Calculated properties

[PET-MAD-S 1.6+D3(BJ) (machine-learned potential)] Ca3MgPSbI2 [Pm]: bulk elastic modulus = 31 GPa
[PBEsol] Cd1 Pb2 S3 [Immm, orthorhombic]: directionally averaged hole effective mass (harmonic mean) = 0.240 m0, GH = 27.25 GPa, VRH Young's modulus = 71.73 GPa, Voigt-Reuss-Hill Poisson ratio ν_VRH = 0.316, longitudinal wave speed cL in a polycrystal = 3.732 km/s
[PBEsol] rhombohedral KNbO3 [R3m, rhombohedral], [1-100] axis strained uniaxially by -0.75%: calculated lowest direct bandgap = 2.821 eV
[vdW-DF2] Ca1 S2 Sn2 Sr1 Te2 [P2/m, monoclinic] (remark: doubtful: the cell and its end members may not have kept one structure): ΔH_mix relative to SrCaSn2Te4 (P2/m) and SrCaSn2S4 (P2/m) = 109.1 meV atom⁻¹
[HSE06] Au1 Ir1 Ti4 [P4/mmm, tetragonal]: N(E) within ~0.2 eV of EF = 0.290 states/eV per atom, GH = 88.83 GPa, VRH Young's modulus = 227.4 GPa, C11 = 315.2 GPa, C12 = 89.92 GPa, C13 = 139.3 GPa
[HSE06] HfTiZr6 [Cmmm]: ΔHf = 0.17 eV atom⁻¹
[MGGAC] MgCdZn2Se4 [I-42m]: average electron effective mass = 0.19 m0
[PBEsol] Ga2 Pd1 Rh3 [P2/m, monoclinic]: calculated E_gap = 0.00 eV
[PBEsol] CrB-type NiB, shear strain of +2.25% between the [100] and [010] directions: N(E) within ~0.2 eV of EF = 0.286 states/eV per atom, average band velocity magnitude at EF = 4.541 10⁵ m/s, energy relative to the unstrained structure = 1.721 meV atom⁻¹, tangential stress = 3.135 GPa
[rVV10] Bi1 Sb1 Sn1 Te4 [R3m, rhombohedral]: ΔHf = -0.21 eV atom⁻¹
[EV93] Cd3 Se3 Te1 Zn1 [Pm, monoclinic]: average electron effective mass = 0.12 m0
[HSE06] Cu1 La1 O3 [Ama2, orthorhombic] (remark: without LO-TO splitting): highest-frequency Γ mode without LO–TO splitting = 681 cm-1
[PET-OMat-S (machine-learned potential)] Mg1 Pd2 Sr1 Zn2 [P-3m1, trigonal]: C44 = 19.79 GPa, Voigt-Reuss-Hill Poisson ratio ν_VRH = 0.318, longitudinal wave speed cL in a polycrystal = 3.711 km/s, transverse sound velocity vt of the polycrystalline aggregate = 1.916 km/s, Debye temperature (elastic) = 232.7 K
[LDA] WFe5 [P-62m], on the lattice of WNi5: net magnetization = 0.00 μB/atom
[r2SCAN] Ga1 Ir2 Zn1 [P4/mmm, tetragonal], lattice fixed to that of Ir2ZnAl: mean distance to the closest neighbouring atom = 2.587 Å, average distance from the Ga site to its 8 nearest neighbors = 2.581 Å
[PET-OMAD-S (machine-learned potential)] ordered CdAs1.25P0.75 [P2, monoclinic]: bulk elastic modulus = 44 GPa
[PBEsol] gray As (remark: without LO-TO splitting): highest-frequency Γ mode without LO–TO splitting = 229 cm-1 [measured: highest zone-centre phonon 255.7 cm⁻¹ (single crystal, Raman scattering at room temperature)]
[PBEsol] Al1 Ga1 Li2 S3 Se1 [P1, triclinic]: V/N = 20.4 Å³/atom
[PBEsol] In2 La2 N7 Sc3 [R3m, rhombohedral]: Debye temperature (elastic) = 498.7 K
[r2SCAN+SOC] Cu3 S4 Zr1 [I-42m, tetragonal] (remark: doubtful: it includes the strain energy of another functional's geometry): ΔHf = -0.80 eV atom⁻¹
[LDA] diamond cubic Sn, (110) in-plane biaxial strain of +0.5% (remark: without LO-TO splitting): highest-frequency Γ mode without LO–TO splitting = 192 cm-1 [measured: Sn (diamond cubic (alpha-Sn), Fd-3m): highest zone-centre phonon 198 cm⁻¹ (film, 300 K, Raman spectroscopy)]
[PBEsol] CaZnGa3 [I-4m2]: bulk elastic modulus = 64 GPa
[PET-OMat-S (machine-learned potential)] Ni3 Rh1 Zn4 [P4/mmm, tetragonal]: V/N = 12.5 Å³/atom
[r2SCAN] Ga3AlP3As [Pmm2]: ΔHf = -0.55 eV atom⁻¹
[r2SCAN] Al1 Ga1 In3 P5 [Cm, monoclinic], P = 4 GPa: largest P–ligand distance in the first coordination shell = 2.526 Å, relative change in volume ΔV/V0 = -4.653 %
[HSE12s] Rb2NaCaF6 [Fm-3m], at 6 GPa (remark: without LO-TO splitting): highest-frequency Γ mode without LO–TO splitting = 481 cm-1
[HSE06+D3(BJ)] Ge1 S2 Se2 Sn1 [Cm, monoclinic]: calculated E_gap = 1.12 eV
[r2SCAN] Fe2Pd2Al [R-3m]: V/N = 13.6 Å³/atom
[PBEsol] Cs2SrF4 [I4/mmm], +1% biaxial strain in the (001) plane, other dimensions held: energy relative to the unstrained structure = 1.154 meV atom⁻¹, average of the two in-plane principal stresses (tension taken as positive) = 0.766 GPa
[MACE-MPA-0 (machine-learned potential)] Hf1 O8 Sn2 Zr1 [Immm, orthorhombic]: transverse sound velocity vt of the polycrystalline aggregate = 3.611 km/s, Debye temperature (elastic) = 511.9 K
[PET-MAD-S 1.6 (machine-learned potential)] In3NPSb [P3m1]: C44 = 21.95 GPa, Voigt-Reuss-Hill Poisson ratio ν_VRH = 0.342, longitudinal wave speed cL in a polycrystal = 4.023 km/s, transverse sound velocity vt of the polycrystalline aggregate = 1.973 km/s, Debye temperature (elastic) = 226.7 K
[PET-OMat-S (machine-learned potential)] N1 P1 Sc2 [P4/mmm, tetragonal], P = 3 GPa: V/N = 15.0 Å³/atom